Simulation summary

the (110) monoclinic NiBF5 surface (space group C2/c) (F-terminated, with B, F and F beneath, from the bulk band edges) was studied in HSE06, where its ionization potential equals 10.41 eV.
Experiment gives TiO2 (P42/mnm) an ionisation energy of 7.36 eV (single crystal, (001) face, photoelectron spectroscopy). Within r2SCAN, the (001) surface of TiO2-II (space group Pbcn) (ending in O over Ti, from the bulk band edges) is found to have an ionization potential of 7.44 eV.
the (010) orthorhombic ZnHgS2 surface (space group Pmc2_1) (HgS-terminated, with Zn beneath, from the bulk band edges) was studied in r2SCAN, where its ionization potential equals 5.92 eV.
Experiment gives Si (Fd-3m) an ionisation energy of 5.1 eV (sum of gap and electron affinity). Within r2SCAN, the (010) surface of open-framework Si (Si24) (space group Cmcm) (ending in Si over Si, from the bulk band edges) is found to have an ionization potential of 4.74 eV.
the (10-11) trigonal Sr3Te2Se surface (space group P-3m1) (terminated by half a plane of Se, with Sr beneath, from the bulk band edges) was studied in HSE06, where its ionization potential equals 5.13 eV.
the (001) orthorhombic CaLiSb surface (space group Pnma) (Ca-terminated, with Sb beneath, from the bulk band edges) was studied in HSE06, where its ionization potential equals 2.68 eV.
the (20-1) monoclinic silver plumbite surface (space group C2/c) (terminated by half a plane of PbO2, with 2 Ag, PbO2 and 2 Ag beneath, from the bulk band edges) was studied in r2SCAN, where its ionization potential equals 5.82 eV.
The (100) surface of SrGe2O5 (space group P-1) (ending in O over Sr, from the bulk band edges) was studied in r2SCAN, where its ionization potential equals 7.73 eV.
the (100) monoclinic barium dititanate surface (space group C2) (O-terminated, with Ba beneath, from the bulk band edges) was studied in HSE06, where its ionization potential equals 6.95 eV.
Within r2SCAN+rVV10, the (010) surface of Y6OsI10 (space group P-1) (ending in I over I and YI, from the bulk band edges) is found to have an ionization potential of 4.14 eV.
the (010) orthorhombic MgCaOS surface (space group Pca2_1) (CaS-terminated, with MgO beneath, from the bulk band edges) was studied in r2SCAN, where its ionization potential equals 5.37 eV.
Within r2SCAN+rVV10, the (100) monoclinic lithium hydrogen sulfate surface (space group P2_1/c) (H-terminated, with O and S beneath, from the bulk band edges) is found to have an ionization potential of 7.40 eV.
the (10-1) double perovskite La2LiSbO6 surface (O-terminated, with O beneath, from the bulk band edges) was studied in r2SCAN, where its ionization potential equals 6.39 eV.
Within r2SCAN+rVV10, the (010) triclinic stannous sulfate surface (space group P-1) (O-terminated, with O and Sn beneath, from the bulk band edges) is found to have an ionization potential of 5.98 eV.
the (10-10) rhombohedral Ge3PO4F3 surface (space group R3) (terminated by half a plane of F, with Ge (out of GeF), GeO (out of Ge2O) and O beneath, from the bulk band edges) was studied in r2SCAN, where its ionization potential equals 7.33 eV.
Within r2SCAN+rVV10, the (11-20) hexagonal ZnKAs surface (space group P6_3/mmc) (ZnKAs-terminated, with ZnKAs beneath, from the bulk band edges) is found to have an ionization potential of 3.77 eV.